DFT results

Task: estimate the DFT (r2SCAN) result for Nb₄Ra₅O₁₅ [P3̄m1, No. 164].
Answer: cell volume per atom 15 Å3/atom

Q: What does DFT (r2SCAN) give for the strontium tellurite (100) surface [P2₁/c, No. 14]?
A: The surface energy γ is 0.2 J m-2.

Task: estimate the r2SCAN+rVV10 result for perovskite calcium titanate [Pnma, No. 62].
Answer: net magnetization 0.0 μB per atom

Q: What does r2SCAN, from the optical spectrum give for Hf₅Sc₃N₈ [R3̄m, No. 166]?
A: The free-carrier plasma frequency ωp is 6.93 eV.

Q: What does DFT-PBEsol give for half-Heusler SnPtZr (temperature: 300)?
A: The κL in the highest-conductivity direction (BTE, PBEsol, 300 K) is 16.88 W m⁻¹ K⁻¹, the average lattice thermal conductivity of the isotopically pure crystal at room temperature (BTE, PBEsol) is 17.70 W m⁻¹ K⁻¹, the proportion of heat-carrying phonon scattering caused by 4-phonon interactions at room temperature (Peierls-Boltzmann equation, DFT-PBEsol) is 4.9 %, the phonon mean free path at 50% cumulative lattice thermal conductivity at room temperature (BTE, PBEsol) is 65.6 nm, the κL along a at room temperature (PBEsol, phonon BTE) is 16.88 W m⁻¹ K⁻¹ and the PBEsol phonon thermal conductivity in the b direction at room temperature from Boltzmann transport theory is 16.88 W m⁻¹ K⁻¹.

Q: What does DFT (r2SCAN) give for SrCaTi2Ge2O10 [P21]?
A: The theoretical E_gap is 3.3 eV.

Q: What does r2SCAN, for the best-conducting or the mean polarisation give for Ta₃In₂S₆ [P6̄2m, No. 189] (remark: above a zero of ε1 at 0.65 eV that is too damped to count)?
A: The lowest plasmon energy for the most conductive or the average polarisation is 19.87 eV.

Task: estimate the DFT (r2SCAN) result for yttrium calcium oxyborate [Cm, No. 8].
Answer: r2SCAN electronic dielectric constant 3.02

Task: estimate the r2SCAN, at 300 K with vibrations result for AgCu2PSe4 [I-42m].
Answer: r2SCAN volume at room temperature including vibrational effects 21.99 Å3/atom

When HgSO4 (Pmn21) is measured, the volume is 12.59 Å³/atom (diffraction).
Task: estimate the r2SCAN+D4 result for mercuric sulfate [Pmn2₁, No. 31].
Answer: cell volume per atom 13 Å3/atom

Task: estimate the DFT (r2SCAN) result for Cu3SeBr2 [Imm2].
Answer: crystallographic density Dx 5.40 g/cc, energy above the convex hull of competing phases 31 meV atom⁻¹, cohesive energy (E_coh) 3.11 eV/atom and electronic density of states at the Fermi level N(EF) 0.52 per eV per atom

Task: estimate the DFT (r2SCAN) result for the La₂Li₂Si₃ (112) surface [Cmcm, No. 63].
Answer: WF 3.3 eV

Task: estimate the DFT (r2SCAN) result for the antiperovskite TlTi₃N (110) surface.
Answer: surface energy γ 1.9 J m-2

Task: estimate the Boltzmann equation in r2SCAN+rVV10 result for Ga₄HgAs₄S [R3m, No. 160].
Answer: off-diagonal fraction κOD/κL at room temperature (BTE, r2SCAN) 1.95 %, ratio of maximum to minimum directional lattice thermal conductivity at room temperature from the Boltzmann transport equation with the r2SCAN functional 4.18, lowest directional κL at room temperature (r2SCAN, phonon BTE) 1.88 W m⁻¹ K⁻¹, r2SCAN Boltzmann-equation mean phonon linewidth relative to frequency at room temperature 1.50 %, average κL at room temperature (BTE, r2SCAN) 5.88 W m⁻¹ K⁻¹ and mean phonon thermal conductivity κph at room temperature and 20 nm grain size calculated using r2SCAN with van der Waals corrections 2.694 W m⁻¹ K⁻¹

Q: What does DFT (r2SCAN) give for titanium(III) oxyfluoride [Pmmn, No. 59]?
A: The polarised reflectance contrast ΔR at 633 nm is 63 points.

Task: estimate the strained cells' stresses (r2SCAN+rVV10) result for chalcopyrite MgGeSb₂.
Answer: longitudinal modulus used as AMSET input 74 GPa

Task: estimate the r2SCAN+rVV10 result for LiVP2O7 [P21].
Answer: cell volume per atom 12 Å3/atom

Q: What does Slack's formula on r2SCAN's elastic constants give for Al₂GeS [I4̄2d, No. 122]?
A: The lattice thermal conductivity at room temperature from the Slack model is 8.5 W m⁻¹ K⁻¹.

Q: What does phonons alone in r2SCAN, at 300 K give for Na₂N₂F [R3̄m, No. 166]?
A: The electron λ_mfp (300 K, r2SCAN) is 6.3 nm.

Task: estimate the DFT (r2SCAN) result for the Tl₂SiSe₃ (010) surface [P1̄, No. 2].
Answer: valence band maximum below the vacuum level 5.0 eV

Q: What does HSE06+D3 give for Nd2O2Se [P-3m1] (remark: 4f levels left out)?
A: The theoretical E_gap is 3.1 eV.

Task: estimate the DFT (r2SCAN) result for Zr₃MgLa₂Ba₂O₁₂ [P1, No. 1].
Answer: κL along a at room temperature (BTE, r2SCAN) 2.12 W m⁻¹ K⁻¹, lattice thermal cond. κ_latt ∥ b (T = 300 K, r2SCAN, Boltzmann eq.) 2.12 W m⁻¹ K⁻¹, phonon thermal conductivity along the c axis at room temperature from r2SCAN Boltzmann transport calculations 2.32 W m⁻¹ K⁻¹, Λ at κ_cum/κL = 0.5 (r2SCAN phonon BTE, 300 K) 34.3 nm, lattice contribution to the thermal conductivity at room temperature (directional average, single isotope per element, r2SCAN + BTE) 2.19 W m⁻¹ K⁻¹ and τ_4ph⁻¹/τ_tot⁻¹ for heat-carrying modes (r2SCAN-BTE, T = 300 K) 9.2 %

Q: What does HSE06+D3 give for AlMg₂AgS₄ [Pmn2₁, No. 31]?
A: The cell volume per atom is 21 Å3/atom.

Task: estimate the Boltzmann equation in PET-MAD, on a structure that the potential relaxed and DFT didn't result for InZn₂AgS₄ [I4̄, No. 82] (temperature: 300, grain: 20).
Answer: isotropic average of the lattice thermal conductivity κl at room temperature from MLP-based BTE calculations 2.62 W m⁻¹ K⁻¹, phonon thermal conductivity in the direction of highest conductivity at room temperature from Boltzmann transport calculations with an ML potential 2.85 W m⁻¹ K⁻¹, smallest eigenvalue of κ_lat (ML potential, phonon BTE, T = 300 K) 2.16 W m⁻¹ K⁻¹, κph anisotropy ratio (max/min, 300 K, MLFF + BTE) 1.32, average isotopically pure lattice thermal conductivity at room temperature (BTE, machine-learning potential) 2.65 W m⁻¹ K⁻¹ and average phonon linewidth-to-frequency ratio at room temperature from the Boltzmann transport equation with a machine-learned interatomic potential 1.90 %

Task: estimate the hybrid DFT (HSE06) result for Sc₂MnO₄ [Fd3̄m, No. 227].
Answer: theoretical E_gap 4.4 eV

Task: estimate the DFT (r2SCAN) result for Ga₃Fe₅Ge₂ [Cmcm, No. 63].
Answer: maximum local magnetic moment 2.51 Bohr magnetons, μ0M 0.00 T, absolute spin polarisation at the Fermi level 0.00 % and energy gain of the FM state over the most stable alternative spin configuration -13 meV per magnetic atom

Task: estimate the r2SCAN with the gap of HSE06, with independent particles result for Ta₂Bi₄O₁₁ [P1̄, No. 2].
Answer: largest principal refractive index in the long-wavelength limit 2.33 and E0 (Wemple-DiDomenico model) 7.3 eV

Experimentally, Bi4O7 (P-1) has a band gap of 1.82 eV (powder, UV-vis diffuse reflectance).
Q: What does hybrid DFT (HSE06) give for Bi₄O₇ [P1̄, No. 2]?
A: The theoretical smallest direct gap is 2.32 eV.

Task: estimate the hybrid DFT (HSE06) result for AlSe₄Cl₄ [Pca2₁, No. 29].
Answer: theoretical E_gap 2.0 eV

Task: estimate the hybrid DFT (HSE06) result for In₂CuLiTe₄ [I4̄, No. 82].
Answer: theoretical E_gap 1.5 eV

Q: What does DFT (r2SCAN) give for Sn₃Ca₂O₈ [C2/m, No. 12]?
A: The theoretical Kane energy parameter of the lowest vertical band-to-band transition is 0.00 eV.

Q: What does phonons alone in r2SCAN, at 300 K give for SnTi₂ZrN [Cmcm, No. 63]?
A: The electron λ_mfp (300 K, r2SCAN) is 4.9 nm.